{"formula": "FeCoNi₂B₂", "sg": "Fmm2", "xc": "PBE", "lattice parameter a [Å]": 4.210, "unit cell dimension b [Å]": 7.193, "unit-cell edge length c [Å]": 7.048, "theoretical density [g/cm³]": 7.899, "avg. NN distance rNN [Å]": 2.132}
{"formula": "Zr2Ni", "sg": "I4/mcm", "xc": "PBEsol", "lattice parameter a [Å]": 6.423, "unit-cell edge length c [Å]": 5.147, "theoretical density [g/cm³]": 7.543, "avg. NN distance rNN [Å]": 2.676, "shortest Zr–neighbor distance in the first coordination shell [Å]": 2.727, "maximum first-shell Zr–neighbour separation r_max [Å]": 3.400, "expt.": "a = 6.509, c = 5.259 Å (303 K, powder XRD), density = 7.234 g/cm³ (single crystal, 293 K)"}